DFT results

crystal & space group & system & method & remark & result & lab value \\
\hline
hexagonal diamond (carbon) & - & (10$\bar{1}$0) surface, 8.7 Å film, hydrogen-capped & PBE0@PBE & - & calculated band gap E$_g$ 3.5 eV & bulk C (diamond, Fd-3m): band gap 5.5 eV \\
orthorhombic nickel germanide (001) & - & 11.5 Å film & SevenNet-0 (machine-learned potential) & - & E$_{surf}$ 1.0 J/m^2 & - \\
AsP & - & (11$\bar{2}$0)-oriented slab, about 9 Å thick, with Si for the outermost As & PBEsol & - & average nearest-neighbor distance 2.304 angstrom; height difference Δz between the highest and lowest atoms 7.081 angstrom; nearest-neighbor distance between a substituted site and the rest of the film 2.264 angstrom & - \\
Si$_2$GeC & P$\bar{4}$m2, no. 115 & - & PET-OMat-S (machine-learned potential) & - & V/N 15 A^3/atom & - \\
YInGa2O6 & R3 & neutral In-on-Y antisite, 40-atom cell, from the pure elements & PET-OMat-S+D3(BJ) (machine-learned potential) & - & formation energy E$_f$ 4.8 eV & - \\
CuFeI$_4$ & P2/m, no. 10 & - & LDA & - & calculated band gap E$_g$ 0.0 eV & - \\
HfZr$_2$Se$_6$ & P$\bar{3}$m1, no. 164 & neutral Vac$_{Hf}$, 36-atom cell, from the pure elements & PBE & doubtful: it includes the strain energy of another functional's geometry & formation energy E$_f$ 6.7 eV & - \\
CaCo$_2$P$_2$ & I4/mmm, no. 139 & - & LDA & - & N(E) within ~0.2 eV of E$_F$ 0.566 states/eV per atom; spin polarisation near the Fermi level 25.23 %; maximum local spin moment 0.535 μ_B & ordered moment 0.32 μB (collapsed tetragonal, powder, for Co, neutron diffraction) \\
GeBi$_2$Te$_4$ & - & neutral Bi$_{Te}$ (next to 3 Ge) in a sheet, under +1% of biaxial strain in its plane, 28-atom cell & PBEsol & doubtful & vacuum work function 4.8 eV & - \\
BaAgAs (11$\bar{2}$0) & P6$_3$/mmc, no. 194 & 9.1 Å film & PBEsol & - & electron affinity χ 3.0 eV & - \\
Na$_2$HgO$_2$ & I4/mmm, no. 139 & - & PBEsol & doubtful: it includes the strain energy of another functional's geometry & enthalpy of formation -1.1 eV atom⁻¹ & - \\
TiV3CoPd3Si4 & Pm & - & PBEsol & - & N(E) within ~0.4 eV of E$_F$ 0.738 states/eV per atom; spin polarisation near the Fermi level 11.35 %; maximum local spin moment 0.425 μ_B; mixing energy relative to TiV$_3$Co$_4$Si$_4$ and TiV$_3$Pd$_4$Si$_4$ in the Pm structure 15.89 meV/atom & - \\